Simulation summary

cubic SnZn12Mg3S16 (I-43m), (100) surface plane by r²SCAN (remark: perhaps lowered by a distortion) => γ_surf 0.84 J m⁻²
Ca2TiO4 (I4/mmm) by r²SCAN => compression modulus 155 GPa
Cs2MnO4 (Pnma) by r2SCAN+U => compression modulus 26 GPa
cubic AlGd3N (Pm-3m), (111) surface plane by r²SCAN => γ_surf 1.29 J m⁻²
orthorhombic YSeCl (Pmmn) by an optimally tuned hybrid (PBE-based, with a spin-orbit correction) => calculated difference between the minimum direct gap and the fundamental gap with the optimally tuned hybrid functional 0.10 eV
MgNb2O6 (Pbcn) by r²SCAN => separation between the self-trapped electron level and the bottom of the conduction band 1.59 eV, self-trapping energy of the electron polaron 0.66 eV, E_CBM − E_level for an electron self-trapped on niobium 1.59 eV
rhombohedral GdBaO2 (R-3m), (10-11) surface plane by r2SCAN+rVV10 => work function Φ 2.52 eV
orthorhombic Ga4ZnCo3 (Pmmm) by r²SCAN => calculated Eg 0.00 eV
monoclinic Tm3NdS6 (P21/m) by r²SCAN => formation energy per atom -2.38 eV per atom
NASICON-type AgTi2P3O12, treated as non-magnetic by HSE => calculated direct band gap 3.92 eV, ρ_calc 3.50 g cm⁻³
hexagonal Ni8LaSrB2 (P6/mmm), (10-12) surface plane, treated as non-magnetic by GGA-PBEsol => γ_surf 1.91 J m⁻²
orthorhombic Au4Ag3 (Immm) by r2SCAN+rVV10 (remark: 53% if the elements aren't told apart) => area fraction of the dominant facet family in the Wulff shape 27 %
monoclinic ordered Hg0.125Cd0.875In2Br4 (C2/m) by HSEsol => calculated Eg 2.37 eV
orthorhombic Sn6TlCo2La3 (Cmmm) by r2SCAN+rVV10 => ρ_calc 8.17 g cm⁻³, energy relative to the most stable decomposition products 13 meV per atom, cohesive energy Ec 4.35 eV per atom, DOS at EF 0.51 per eV per atom
Ag2HgSiSe3S (Cm) by HSE06+D3 => formation energy per atom -0.34 eV per atom
Y4SiN3 (P63/mmc), (10-12) surface by r²SCAN => work function Φ 2.92 eV
tetragonal Ru2MgO6 (P42/mnm), bands: r2scan by constrained RPA (on r2SCAN's bands without spin) => constrained-RPA on-site interaction U for the frontier d manifold 2.2 eV, cRPA Hund's coupling J for the frontier d bands 0.25 eV, cRPA U/W ratio of the frontier d bands 0.78, energy needed to transfer an electron from one ion to another, normalized by its orbitals' broadening from hopping 0.90
tetragonal ScY4N5 (I4/m), He interstitial (He_i) by r²SCAN => binding energy of a single interstitial He atom -2.27 eV, volume occupied by a single inserted He atom 5.1 Å^3, difference in total cell magnetic moment (with minus without one interstitial He atom) 0.00 μ_B
tetragonal MoAl2O6 (P42/mnm), neutral O vacancy (VO) by r²SCAN => change in total supercell magnetisation on introducing a vacancy 1.85 μ_B
tetragonal CuLaOSe (P4/nmm) by r²SCAN => volume 18.1 Å³ per atom [experimental value: volume = 18.19 Å³/atom (diffraction)]
rhombohedral Pt2Sr3 (R-3) by r2SCAN+rVV10 => ρ_calc 7.44 g cm⁻³, energy relative to the most stable decomposition products -15 meV per atom, cohesive energy Ec 4.38 eV per atom, DOS at EF 0.39 per eV per atom
orthorhombic SiCH4Br (Pbca) by HSE => calculated direct band gap 6.19 eV, bandgap calculated with spin–orbit coupling (SOC) 6.13 eV, ρ_calc 1.64 g cm⁻³, energy relative to the most stable decomposition products 88 meV per atom
tetragonal YbB4 (P4/mbm), (111) surface plane by r2SCAN+rVV10 => work function Φ 3.59 eV
trigonal RuTi8La7Sb8O48 (P312) by r2SCANh => calculated Eg 2.32 eV
chalcopyrite SnMgSb2, (112) surface plane by r2SCAN+rVV10 => γ_surf 0.60 J m⁻²
tetragonal TaScGe (I4/mmm), (001) surface plane by r²SCAN => γ_surf 1.01 J m⁻²
trigonal ordered Hf0.25Zr0.75N (P-3m1) by r²SCAN => ρ_calc 8.80 g cm⁻³, energy relative to the most stable decomposition products 0 meV per atom, cohesive energy Ec 7.28 eV per atom, DOS at EF 0.08 per eV per atom
tetragonal Cu5S4 (I-42m), (111) surface plane by r²SCAN => γ_surf 0.54 J m⁻²
monoclinic ZnCu2SiSe3S (Cm) by r²SCAN => volume 20.3 Å³ per atom
orthorhombic Ru2Ta (Pnma) by r²SCAN => shear modulus μ 120 GPa, Young's modulus of elasticity 314 GPa
tetragonal Ca3Cs4F10 (I4/mmm) by r²SCAN => shear modulus μ 22 GPa, Young's modulus of elasticity 57 GPa
cubic OsReTi2 (Fm-3m) by r2SCAN+rVV10 => formation energy per atom -0.62 eV per atom